{"formula": "Ca2Ir3As", "sg": "#166", "xc": "SevenNet-l3i5 (machine-learned potential)", "lowest q = 0 optical phonon frequency ν_opt (minus sign if imaginary) [cm-1]": -99.48}
{"formula": "GaSc3N3As", "sg": "P3m1", "xc": "r2SCAN", "density [g/cm³]": 4.136, "mean NN distance [Å]": 2.119, "lattice parameter a [Å]": 3.573, "lattice parameter c [Å]": 11.67, "first-shell ⟨d⟩ at the Sc site [Å]": 2.126}
{"formula": "PbCd3Se2Te2", "sg": "#8", "xc": "PBEsol", "⟨ε∞⟩": 9.630, "long-wavelength index of refraction (isotropic average)": 3.103}
{"formula": "Ba2SeH2", "sg": "#139", "case": "(100) in-plane biaxial strain of +1%, no out-of-plane cell relaxation", "xc": "HSE06", "remark": "without LO-TO splitting", "ω_max(Γ) [cm-1]": 839}
{"formula": "LuTaO4", "sg": "#13", "case": "+0.8% strain applied along the [010] axis", "xc": "PBEsol", "V/N [Å³ per atom]": 11.8, "experiment": "unstrained LuTaO4 (P2/c): volume 11.92 Å³/atom (diffraction)"}
{"formula": "HgP2", "sg": "#33", "case": "-0.75% strain applied along the [001] axis", "xc": "optB88-vdW", "total energy per atom referenced to zero strain [meV per atom]": 0.229, "σ_uniaxial (tensile > 0) [GPa]": -0.421}
{"formula": "BaPdGe3", "sg": "#107", "case": "at a pressure of 1 GPa", "xc": "SCAN", "computed energy band gap [eV]": 0.00}
{"formula": "GaAl2PSb2", "sg": "#44", "xc": "TM", "V/N [Å³ per atom]": 25.6}
{"formula": "TiMoGe4", "sg": "#65", "xc": "LDA", "average DOS within approximately ±0.2 eV of the Fermi level [states/eV per atom]": 0.418}
{"formula": "ordered AlP0.5Sb0.5", "sg": "#160", "case": "at a pressure of 3 GPa", "xc": "PBEsol", "remark": "without LO-TO splitting", "ω_max(Γ) [cm-1]": 435}
{"formula": "HfZrPb", "sg": "#129", "xc": "PBEsol", "ΔHf [eV/atom]": -0.19}
{"formula": "LuMo5", "sg": "#123", "case": "uniaxial strain ∥ [100]: +1%, transverse dimensions constant", "xc": "HSE06", "average DOS within approximately ±0.2 eV of the Fermi level [states/eV per atom]": 0.627, "total energy per atom referenced to zero strain [meV per atom]": 1.956, "σ_uniaxial (tensile > 0) [GPa]": 3.732}
{"formula": "HfV3C2N2", "sg": "#156", "xc": "MACE-MPA-0 (machine-learned potential)", "remark": "without LO-TO splitting", "ω_max(Γ) [cm-1]": 545}
{"formula": "Lu2IrNi3", "sg": "#166", "xc": "r²SCAN-L", "remark": "doubtful: it includes the strain energy of another functional's geometry", "ΔHf [eV/atom]": -0.61}
{"formula": "Fe2Co3Si", "sg": "#164", "xc": "SevenNet-l3i5 (machine-learned potential)", "V/N [Å³ per atom]": 11.0}
{"formula": "TaVNi6", "sg": "#65", "xc": "WC", "average DOS within approximately ±0.4 eV of the Fermi level [states/eV per atom]": 0.664}